formula, symmetry, case, functional, remark, result, lab value
BN, -, sheet, GGA-PBE, -, a-axis length 2.511 Å; ⟨dNN⟩ 1.450 Å; z_max − z_min of the atomic positions 0.000 Å; average bond length from N to its 3 closest atoms 1.450 Å, -
ilmenite-type MgSnO₃, "R3̄, rhombohedral", "Al_Sn defect, with 12.5% aluminum", GGA-PBEsol, -, theoretical largest energy gap near the Fermi level 2.807 eV; theoretical gap between the highest occupied and lowest unoccupied levels 0.000 eV, "MgSnO3 (phase not stated): optical gap = 3.38 eV (film, direct allowed, spray-deposited from 1:1 Mg:Sn solution, annealed at 500 C, Tauc plot)"
NbSnS2, P63/mmc, -, GGA-PBE, -, density of states within about 0.4 eV of the Fermi energy 0.346 states/eV per atom, -
tetragonal CaMgF₄, "P4/mmm, tetragonal", -, HSE06@PBE, -, theoretical energy gap 8.6 eV, -
monoclinic ScInSi₂O₇, "C2, monoclinic", "N_O defect (site 3 of 4), on 1 of 21 sublattice sites", GGA-PBEsol, -, a-axis length 6.581 Å; lattice constant b 8.578 Å; lattice constant c 4.730 Å; average nearest-neighbor distance at the 2-coordinate dopant site 1.681 Å; per-atom volume change ΔV/V0 0.619 %, -
Li3InGa, -, "(11-20) film, about 9 Å thick", GGA-PBE, -, vacuum work function 3.8 eV, -
ZnRh₂O₄ spinel, -, "V_Rh⁰ defect, 56 atoms per supercell", HSE, -, theoretical largest energy gap near the Fermi level 1.439 eV; theoretical gap between the highest occupied and lowest unoccupied levels 0.678 eV; cell spin magnetic moment 1 Bohr magnetons; highest spin moment of any atom 0.110 Bohr magnetons, "undoped ZnRh2O4 (spinel, Fd-3m): band gap = 2.2 eV (approximate)"
LiNbO3-type LiTaO₃, -, -, HSE06@PBE, -, theoretical energy gap 5.7 eV, "band gap = 4.53 eV (powder, diffuse reflectance)"
NiHI, P63/mmc, "(11-20) surface, 6.6 Å film", GGA-PBE, -, slab thickness between the outermost nuclei 4.803 Å; minimum atomic pair distance r_min 1.667 Å, -
Y2Ge2Te5, P-3m1, "Al substituting for Ge, 1 in 8", r²SCAN, doubtful: it includes the strain energy of another functional's geometry, substitutional energy -0.2 eV, -
trigonal GaTe, "P3̄m1, trigonal", -, PBE+D3(BJ), -, density of states within about 0.4 eV of the Fermi energy 0.310 states/eV per atom, -
trigonal MgZn₅O₆, "P3m1, trigonal", "V_O⁰ defect (site 4 of 6), 36 atoms per supercell", HSE06@PBE, -, theoretical largest energy gap near the Fermi level 2.001 eV; theoretical gap between the highest occupied and lowest unoccupied levels 2.001 eV, -